Al3BN2P2 (P-4m2), +0.8% uniaxial strain along [001] by r²SCAN => cell parameter a 3.311 Å, lattice constant c 9.399 Å, theoretical density 2.928 g/cm³, mean nearest-neighbour (NN) spacing 1.957 Å, shortest bond length from N to its first coordination sphere 1.932 Å, longest center-to-vertex distance in the N coordination polyhedron 1.947 Å
Pt2Ga3 (P-3m1), -0.75% biaxial strain in the (0001) plane by GGA-PBEsol => cell parameter a 4.211 Å, lattice constant c 5.266 Å, theoretical density 12.30 g/cm³, mean nearest-neighbour (NN) spacing 2.528 Å, shortest bond length from Ga to its first coordination sphere 2.514 Å, longest center-to-vertex distance in the Ga coordination polyhedron 3.076 Å [experimental value: unstrained Pt2Ga3 (D5_13, P-3m1): a = 4.22, c = 5.17 Å]
Fe (Fm-3m) by GGA-PBEsol (remark: doubtful) => cell parameter a 3.403 Å, theoretical density 9.411 g/cm³, mean nearest-neighbour (NN) spacing 2.406 Å [experimental value: a = 3.59 Å (γ, fcc); Fe (cubic): density 7.87 g/cm³]
ordered Zr0.75Ti0.25N (Cmmm) by GGA-PBEsol => cell parameter a 6.321 Å, b 8.953 Å, lattice constant c 3.170 Å, theoretical density 6.989 g/cm³, mean nearest-neighbour (NN) spacing 2.214 Å
ordered Sc0.5Ga0.5N (R-3m) by GGA-PBEsol => cell parameter a 3.105 Å, lattice constant c 14.75 Å, theoretical density 5.771 g/cm³, mean nearest-neighbour (NN) spacing 2.162 Å
antifluorite Rb2Se, under 1 GPa by GGA-PBEsol => cell parameter a 7.798 Å, theoretical density 3.500 g/cm³, mean nearest-neighbour (NN) spacing 3.377 Å, shortest bond length from Rb to its first coordination sphere 3.377 Å, longest center-to-vertex distance in the Rb coordination polyhedron 3.377 Å, volumetric strain -5.546 % [experimental value: Rb2Se (Fm-3m) at ambient pressure: density 3.22 g/cm³; Rb2Se (cubic, Fm-3m) at ambient pressure: a = 8.01 Å]
Na2O (Fm-3m) by GGA-PBEsol => cell parameter a 5.529 Å, theoretical density 2.436 g/cm³, mean nearest-neighbour (NN) spacing 2.394 Å, shortest bond length from Na to its first coordination sphere 2.394 Å, longest center-to-vertex distance in the Na coordination polyhedron 2.394 Å [experimental value: a = 5.55 Å (295 K), density 2.395 g/cm³]
bcc Nb, under 6 GPa by GGA-PBEsol => cell parameter a 3.238 Å, theoretical density 9.092 g/cm³, mean nearest-neighbour (NN) spacing 2.804 Å, shortest bond length from Nb to its first coordination sphere 2.804 Å, longest center-to-vertex distance in the Nb coordination polyhedron 2.804 Å, volumetric strain -2.993 % [experimental value: Nb (Im-3m) at ambient pressure: density 8.55 g/cm³ (298 K); Nb (bcc, Im-3m) at ambient pressure: a = 3.301 Å (298 K)]